{"formula": "BiLaBa2O6", "sg": "P2_1/c", "xc": "DFT (PBE)", "computed band gap [eV]": 1.92, "expt.": "BiLaBa2O6 (phase not stated): optical gap = 1.77 eV (powder, diffuse reflectance)"}
{"formula": "Ta2Ru6B", "sg": "Fm-3m", "xc": "r2SCAN meta-GGA", "computed band gap [eV]": 0.00}
{"formula": "TlInCl2", "sg": "Fm-3m", "xc": "DD-RSH-CAM with spin-orbit coupling", "computed band gap [eV]": 2.33}
{"formula": "aluminum oxyfluoride (AlOF)", "sg": "Pnma", "xc": "HSE06 hybrid DFT", "computed band gap [eV]": 6.05}
{"formula": "CuNaCs2Cl4", "sg": "Fddd", "xc": "DFT (PBE)", "computed band gap [eV]": 2.13}
{"formula": "Cr4K3F12", "sg": "Im-3m", "xc": "r2SCAN meta-GGA", "computed band gap [eV]": 0.00}
{"formula": "cesium silver indium chloride double perovskite", "sg": "Fm-3m", "xc": "an optimally tuned hybrid with spin-orbit coupling", "computed band gap [eV]": 3.97}
{"formula": "TaBa2TlO6", "sg": "Fm-3m", "xc": "DFT (PBE)", "computed band gap [eV]": 2.32}
{"formula": "IrZnLi4O6", "sg": "C2", "xc": "HSE06 hybrid DFT", "computed band gap [eV]": 1.86}
{"formula": "Mn3ZnTe4", "sg": "I-42m", "xc": "HSE06 hybrid DFT", "computed band gap [eV]": 2.62}
{"formula": "CuTlBr4", "sg": "P4/m", "xc": "HSE06 hybrid DFT", "computed band gap [eV]": 0.38}
{"formula": "CaY2Te2Se2", "sg": "P2/m", "xc": "HSEsol", "computed band gap [eV]": 1.61}
{"formula": "InPt2K2", "sg": "P4/mbm", "xc": "r2SCAN meta-GGA", "computed band gap [eV]": 0.00}
{"formula": "SnRhNb", "sg": "F-43m", "xc": "HSE06 hybrid DFT", "computed band gap [eV]": 1.32}
{"formula": "Al2GaIn3O9", "sg": "Cm", "xc": "r2SCAN meta-GGA", "computed band gap [eV]": 2.61}
{"formula": "rhombohedral cadmium titanate", "xc": "r2SCANh", "computed band gap [eV]": 4.42, "expt.": "CdTiO3 (R-3): band gap = 3.98 eV (film, 125.07 nm, UV-Vis transmission)"}